At the r2SCAN+rVV10 level, a (112̄0)-oriented surface of ordered Ga₀.₈Al₀.₂As₀.₈Sb₀.₂ (R3m, #160) (8.1 Å slab) shows an E_vac − E_VBM of 5.17 eV. At the HSE level, a (110)-oriented surface of zircon-type CrGdO₄ (7.6 Å slab) shows a work function of 5.70 eV. According to optB88-vdW, Bi substituting for Nb in Rb2NbCl6 (Fm-3m) (1 in 4) (remark: doubtful: it includes the strain energy of another functional's geometry) has an energy of substitution of 1.43 eV. According to DFT-LDA, the point defect Ni_Pt (site 3 of 3) in AuPt₅ (P4/mmm, #123) (dopant: Ni, 10%) has an average DOS within approximately ±0.4 eV of the Fermi level of 1.318 states/eV per atom, a spin polarisation near the Fermi level of -7.93 %, a total spin magnetic moment of the cell of 0.979 μ_B and a maximum spin magnetic moment on a single atom of 0.459 μ_B. According to r²SCAN, the point defect Sc_Ni in Cu3Au-type MnNi₃ (substitution level 1/24) has an average DOS within approximately ±0.4 eV of the Fermi level of 0.624 states/eV per atom, a spin polarisation near the Fermi level of -28.88 % and a maximum spin magnetic moment on a single atom of 3.621 μ_B. At the r²SCAN level, kyanite (Al2SiO5) (P-1) shows a unit-cell edge length a of 5.568 Å, a lattice parameter b of 7.122 Å and a c of 7.851 Å. When it is measured, a = 7.12, b = 7.848, c = 5.574 Å (single crystal, single-crystal X-ray diffraction, on the paper's own axes). According to GGA-PBEsol, a (010)-oriented surface of Ag₂BaTe₂ (Pnma, #62) (6.9 Å slab) has an E_vac − E_CBM of 3.19 eV. At the r2SCAN+rVV10 level, BaCa₂MgSe₄ (Cmcm, #63) shows a formation enthalpy of -2.09 eV/atom. According to HSE, the neutral point defect Kᵢ in InKO₈W₂ (P3̄m1, #164) (36-atom supercell, referenced to the pure elements) (remark: doubtful: it includes the strain energy of another functional's geometry) has a formation energy of 0.50 eV. According to MS1, the neutral point defect Va_Pd (next to 2 Nb, 8 Pd and 2 Sn) in NbPd₆Sn (P4/mmm, #123) (simulation box of 32 atoms) has an average DOS within approximately ±0.4 eV of the Fermi level of 0.506 states/eV per atom. According to r²SCAN, the neutral point defect Va_Pt (6-fold site) in Ba₃Pt₇Sn₂ (C2/m, #12) (simulation box of 36 atoms) has an avg. 1NN radial relaxation around the defect (+ outward, − inward) of 0.027 Å and a displacement d_max of the most displaced host atom of 0.059 Å. At the GGA-PBEsol level, the point defect S_O (2-fold site) in Cu₂IrO₅ (C2/c, #15) (substitution level 1/30) shows an energy of substitution of 2.05 eV. According to v2-sregTM, the point defect In_Sn in CaLaPt₄Sn₂ (P6̄m2, #187) (substitution level 1/8) has an average DOS within approximately ±0.4 eV of the Fermi level of 0.495 states/eV per atom. According to r²SCAN, the point defect Co_Ge in ilmenite-type GeO₃Zn (R3̄, #148) (substitution level 1/8) has a calculated largest energy gap near the Fermi level of 1.721 eV and a calculated energy gap between occupied and unoccupied states of 0.624 eV. At the r²SCAN level, a (112̄0)-oriented surface of ordered LiBa₀.₅Sr₀.₅Bi (P3̄m1, #164) (4.9 Å slab) shows an E_vac − E_VBM of 3.23 eV. At the evGW0@r2SCAN level, the point defect Te_Ag in wurtzite-stannite Ag₂HgSe₄Sn (substitution level 1/8) shows a calculated largest energy gap near the Fermi level of 0.373 eV and a calculated energy gap between occupied and unoccupied states of 0.373 eV. At the MACE-MPA-0 (machine-learned potential) level, C₂Cr₂N₅Ti₅ (R3m, #160) shows an elastic constant C44 of 166.9 GPa and an isotropic Poisson ratio (VRH) of 0.247. At the GGA-PBEsol level, a (100)-oriented surface of Al₂BaSn₂ (I4/mmm, #139) (9.3 Å slab) shows a calculated band gap of 0.00 eV. According to MACE-MPA-0+D3(BJ) (machine-learned potential), Li4Hf3TiRh4Pb4 (P-43m) has a formation enthalpy of -0.52 eV/atom. According to r2SCAN+rVV10, the point defect Zn_Co in Co₄CuNb (F4̄3m, #216) (substitution level 1/16) has an energy of substitution of 0.08 eV. According to r²SCAN, ordered Cd₀.₆Hg₀.₄S₀.₄Te₀.₆ (R3m, #160) has a formation enthalpy of -0.44 eV/atom. According to HSE, Mg₃Pd₂RhY₃ (P6̄2m, #189) (remark: doubtful: it includes the strain energy of another functional's geometry) has a formation enthalpy of -0.77 eV/atom. At the HSE level, a (100)-oriented surface of BaGa₃Ni (I4mm, #107) (11.0 Å slab) shows an average DOS within approximately ±0.2 eV of the Fermi level of 0.543 states/eV per atom. At the HISS level, a neutral In vacancy (site 1 of 2) in Sc3In3Ga2N8 (C2/m) (48-atom cell) shows a calculated largest energy gap near the Fermi level of 1.441 eV, a calculated energy gap between occupied and unoccupied states of 0.000 eV, a total spin magnetic moment of the cell of 3 μ_B and a maximum spin magnetic moment on a single atom of 0.674 μ_B.